Computed values

| Formula | Space group | Case | Theory | Remark | Calculated bandgap [eV] | expt. |
|---|---|---|---|---|---|---|
| monoclinic Ni₈As₂P | C2/m | under biaxial strain of -1.6% in the (001) plane | HSE | - | 0.00 | - |
| B20 CoSi | P213 | -1% uniaxial strain along [111] | PBEsol+DMFT | - | 0.00 | - |
| trigonal HfZr₃STe₇ | P3m1 | under biaxial strain of +0.8% in the (0001) plane | HSE06+D3(BJ) | - | 0.00 | - |
| trigonal GaAl₅P₆ (gallium aluminum phosphide) | P31m | +1% strain along the [11-20] axis, no transverse cell relaxation | HSE06@PBE | - | 2.44 | - |
| tetragonal intermetallic Mo₂Al₃ | I4/mmm | under biaxial strain of -1.2% in the (001) plane | GGA-PBEsol | - | 0.00 | - |
| rhombohedral V₃Cr₃Ge₂ (vanadium chromium germanide) | R32 | - | r2SCAN-L | - | 0.00 | - |
| monoclinic Bi₄Sb₂Se₉ | Cm | - | r2SCAN+rVV10 | - | 0.42 | - |
| hexagonal Ga₂AlN₂P | P6₃mc | [1-100] axis strained uniaxially by -4.5% | HSE | - | 0.00 | - |
| trigonal NaLi₂AcP₂ (sodium lithium actinium phosphide) | P-3m1 | [0001] axis strained uniaxially by +1.6% | SCAN | - | 1.22 | - |
| monoclinic C₂₆H₈F₄N₄S₂ | P2₁/c | P = 0.5 GPa | HSE06+D3 | - | 0.77 | - |
| orthorhombic PbGe₁₀C₃ | Imm2 | - | GGA-PBEsol | - | 0.00 | - |
| L12 Ni₃Sn | - | under biaxial strain of -0.5% in the (001) plane | OFR2 | - | 0.00 | unstrained Ni3Sn (P63/mmc): band gap 0 eV (a metal, no gap) |
| CsUZrTe5 | Pmma | +1.5% shear strain between [001] and [010] | HSE | - | 0.00 | - |
| tetragonal intermetallic Ta₅Mn₄Ni | P4/mmm | - | LDA | - | 0.00 | - |
| FeCoNi4 | P21/m | - | r²SCAN | - | 0.00 | - |
| orthorhombic SnGe₂SSe₂ | Imm2 | - | HSE | - | 0.18 | - |
| LiNO3 | R-3c | - | HSE06@PBE | - | 5.23 | - |
| orthorhombic Pb₄SSeTe₂ | Cmmm | - | N12-SX | - | 0.57 | - |
| paramontroseite VO2 | Pnma | -0.8% biaxial strain in the (010) plane | HSE | doubtful | 0.80 | unstrained VO2 (monoclinic): band gap 0.7 eV (semiconducting phase below 68 C) |
| monoclinic MgAgAlSe₃ (magnesium silver aluminum selenide) | Cm | - | HSE | - | 1.84 | - |
| 1T-GeS₂ | - | - | HSE06+D3(BJ) | - | 1.49 | GeS2 (amorphous): optical gap 3.07 eV |
| orthorhombic WO₂F₂ | Cmcm | - | r2SCANh | - | 3.74 | - |
| orthorhombic intermetallic Sc₃Hf₂NbIr₆ | Cmmm | - | HSE | - | 0.00 | - |
| rhombohedral KBe₂BO₃H₂ | R32 | in the KBe₂BO₃F₂ lattice | HSE06@PBE | - | 5.99 | - |